Simulation summary

Compound; Symmetry; System; Functional; Remark; Result; lab value
ZrTaSi₄; F222, orthorhombic; uniaxial strain ∥ [001]: +2%; PBEsol; -; "near-Fermi-level density of states (DOS, window half-width ≈ 0.2 eV) 0.238 states/eV per atom; strain energy per atom 6.727 meV atom⁻¹; stress along the uniaxial loading direction (positive for tension) 7.090 GPa"; -
InGa₂P₂As; P3m1, trigonal; -; revPBE+D3(BJ); -; m_e* 0.07 m_e; -
RbSn₂PCl₆; P4/mmm, tetragonal; -; PBEsol; -; E_form -0.61 eV/atom; -
CoB; Pnma; -1.2% uniaxial strain along [010]; PBE; -; "a-axis lattice constant 5.204 angstrom; lattice parameter b 3.028 angstrom; cell length c 3.934 angstrom; calculated density 7.474 g/cm3; mean NN distance 1.961 angstrom; d_min(Co–first shell) 2.093 angstrom"; "CoB (Pnma): a = 5.247, b = 3.045, c = 3.954 Å (Guinier powder XRD, on the paper's own axes); unstrained CoB (Pnma): density = 7.25 g/cm³ (single crystal, 291 K, specific gravity)"
W₂MoSi₆; C2/m, monoclinic; biaxially strained by -1% in the (010) plane; r²SCAN; -; lowest optical phonon frequency at Γ (imaginary shown as negative) 134.2 cm⁻¹; -
rock-salt TiN; Fm-3m; -; CHGNet 0.3.0 (machine-learned potential); without LO-TO splitting; highest-frequency Γ mode without LO–TO splitting 271 cm⁻¹; -
Nb2TiVS8; Cm; -; MACE-MPA-0 (machine-learned potential); -; volume per atom 22.1 A^3/atom; -
yttrium niobate (YNbO₄); P4̄m2, tetragonal; -; MACE-MPA-0+D3(BJ) (machine-learned potential); -; volume per atom 11.5 A^3/atom; YNbO4 (C2/c): volume = 12.22 Å³/atom (diffraction)
ordered Ta₀.₅Nb₀.₅N; Amm2, orthorhombic; Amm2 ordered phase, 58% dissimilar pairs; PET-OMAD-S (machine-learned potential); -; E_form -1.36 eV/atom; -
PbTiO₂Te; P4/mmm, tetragonal; -; PBE; without LO-TO splitting; highest-frequency Γ mode without LO–TO splitting 337 cm⁻¹; -
AgZn₂GaS₄; Pmn2₁, orthorhombic; -; PBEsol; -; E_form -0.66 eV/atom; -
Pb2HfTiO6; P4mm; -; r²SCAN; -; volume per atom 13.6 A^3/atom; -